Simulation summary

PdPt3Si4 in P-1, -3% uniaxial strain along [100]; vdW-DF3-opt1; density of states within about 0.4 eV of the Fermi energy 0.257 states/eV per atom
trigonal Cr₄Ge₂CN in P3̄m1, spin-polarized, FM; PBEsol; density of states within about 0.4 eV of the Fermi energy 0.964 states/eV per atom; spin polarization near the Fermi level 2.40 %; maximum atom-resolved spin moment 0.328 μB
YAuZn in Pnma; HSE06; density of states within about 0.4 eV of the Fermi energy 0.492 states/eV per atom
monoclinic Mo₁₆AgAu intermetallic in C2/m; SOGGA; density of states within about 0.4 eV of the Fermi energy 0.868 states/eV per atom
cubic TaCoGe (tantalum cobalt germanide) in P4̄3m; PBEsol; density of states within about 0.4 eV of the Fermi energy 0.595 states/eV per atom; total energy with respect to the F4̄3m-ordered phase 395.8 meV atom⁻¹
orthorhombic Mn₅CoSi₆ (manganese cobalt silicide) in Immm; HSE06 (remark: not the ground state); density of states within about 0.4 eV of the Fermi energy 0.217 states/eV per atom; spin polarization near the Fermi level 2.81 %; maximum atom-resolved spin moment 2.821 μB
tetragonal Ni₂CoCuIn₈ intermetallic in P422; optPBE-vdW; density of states within about 0.4 eV of the Fermi energy 0.616 states/eV per atom
trigonal TaNb₆MoC₄ (tantalum niobium molybdenum carbide) in P3m1; PBEsol; density of states within about 0.4 eV of the Fermi energy 0.462 states/eV per atom
hexagonal Mn₂Co₃Si (manganese cobalt silicide) in P6₃/mmc; optB86b-vdW; density of states within about 0.4 eV of the Fermi energy 1.150 states/eV per atom; spin polarization near the Fermi level -40.17 %; maximum atom-resolved spin moment 3.272 μB
Ni5Sn in R32, no spin; PBEsol; density of states within about 0.4 eV of the Fermi energy 1.528 states/eV per atom; E − E(FM start) 0.03 meV per Ni atom
tetragonal TaCo₈ intermetallic in I4/mmm, treated as non-magnetic; optPBE-vdW; density of states within about 0.4 eV of the Fermi energy 1.956 states/eV per atom
trigonal InSb₄Te₇ in P3̄m1, ε_biax = +1.6% in the (0001) plane; r2SCAN+D3(BJ); density of states within about 0.4 eV of the Fermi energy 0.249 states/eV per atom; strain energy 3.577 meV atom⁻¹; half-trace of the in-plane stress tensor (compression negative) 1.008 GPa
AlB2-type MnB₂; LDA; density of states within about 0.4 eV of the Fermi energy 0.296 states/eV per atom; maximum atom-resolved spin moment 2.169 μB; vs experiment: ordered moment 2.6 μB (powder, for Mn, neutron diffraction)
MgLaPtIn3 in Pmma; rMS-RPBEl; density of states within about 0.4 eV of the Fermi energy 0.357 states/eV per atom
orthorhombic SrFeRhAs₂ (strontium iron rhodium arsenide) in F222, F222-type ordering; vdW-DF-cx; density of states within about 0.4 eV of the Fermi energy 0.539 states/eV per atom
hexagonal Co₆VSi₄ (cobalt vanadium silicide) in P6̄m2; PBEsol; density of states within about 0.4 eV of the Fermi energy 0.976 states/eV per atom; spin polarization near the Fermi level 23.51 %; maximum atom-resolved spin moment 0.991 μB
triclinic C₂₀H₂₀F₆O₄PS₁₂ in P1̄, -0.75% [010] uniaxial strain; vdW-DF-cx; density of states within about 0.4 eV of the Fermi energy 0.068 states/eV per atom
Mn5Au7 in C2/m; TM; density of states within about 0.4 eV of the Fermi energy 0.528 states/eV per atom; spin polarization near the Fermi level -42.29 %; maximum atom-resolved spin moment 3.999 μB
Y2C3 in I-43d, at 4 GPa; revTPSS; density of states within about 0.4 eV of the Fermi energy 0.339 states/eV per atom
TaAg6Al5 in Cmmm, on the lattice of TaRu6Al5; SCAN+rVV10; density of states within about 0.4 eV of the Fermi energy 0.362 states/eV per atom
Ge10Sn3SiC2 in Cm; WC; density of states within about 0.4 eV of the Fermi energy 0.155 states/eV per atom
hexagonal Mn₅Ni intermetallic in P6₃/mmc; OFR2 (remark: doubtful); density of states within about 0.4 eV of the Fermi energy 1.122 states/eV per atom; spin polarization near the Fermi level 15.07 %; maximum atom-resolved spin moment 3.078 μB
Sn3CGe2 in P-4m2; LDA; density of states within about 0.4 eV of the Fermi energy 0.159 states/eV per atom
monoclinic Ge₈Bi₂AsP₃ in Pm; HSEsol+SOC; density of states within about 0.4 eV of the Fermi energy 0.301 states/eV per atom
Ti3C2Si in P63/mmc, at 6 GPa; PBEsol; density of states within about 0.4 eV of the Fermi energy 0.296 states/eV per atom
trigonal VWS₂Se₂ in P3̄m1; r2SCAN+D3(BJ); density of states within about 0.4 eV of the Fermi energy 0.184 states/eV per atom; spin polarization near the Fermi level -45.23 %; GH 35.54 GPa; VRH-averaged elastic modulus E 87.31 GPa; C11 197.9 GPa; C12 50.81 GPa
cubic Cu₆MoO₈ (copper molybdenum oxide) in Pm3̄, -1.2% [110] uniaxial strain; PBEsol; density of states within about 0.4 eV of the Fermi energy 0.721 states/eV per atom; strain energy 0.217 meV atom⁻¹; uniaxial stress (+ tensile, − compressive) -0.470 GPa
Mn3Hg3S4Te2 in P3m1, on the lattice of Zn3Hg3S4Te2; optPBE-vdW; density of states within about 0.4 eV of the Fermi energy 0.325 states/eV per atom; spin polarization near the Fermi level -64.94 %; maximum atom-resolved spin moment 4.304 μB
Hf5S2Se6Te2 in P3m1; LAK; density of states within about 0.4 eV of the Fermi energy 0.169 states/eV per atom
CoAuAg4Sn6 in P-3m1; SG4; density of states within about 0.4 eV of the Fermi energy 0.470 states/eV per atom
Ba3Mn2FeO9 in P3m1, +1.5% biaxial strain in the (0001) plane, other dimensions held; r²SCAN; density of states within about 0.4 eV of the Fermi energy 0.466 states/eV per atom; spin polarization near the Fermi level 31.35 %; maximum atom-resolved spin moment 3.605 μB; strain energy 4.861 meV atom⁻¹; half-trace of the in-plane stress tensor (compression negative) 4.441 GPa
orthorhombic AgSn₂InTe₄ (silver tin indium telluride) in Imma, Imma chemical order, 46% hetero-pairs; PBEsol; density of states within about 0.4 eV of the Fermi energy 0.369 states/eV per atom; total energy with respect to the P2/m-ordered phase -0.802 meV atom⁻¹